With TM, we obtain for ScAuAg2 [P4mm] a volume of 18 Å³ per atom. Calculations on S2 Se1 Sr3 [P-3m1] with LDA yield an electron effective mass of 0.38 electron masses. With vdW-DF-C09, we obtain for Ba3 Lu2 O6 [I4/mmm] a calculated band gap of 2.3 eV. With HSE03, we obtain for Ga2 Ge1 N4 Zn1 [I-42m] a calculated band gap of 2.8 eV. Experiment gives Ga2 Ge1 N4 Zn1 (alloy, P63mc) a band gap of 3.02 eV.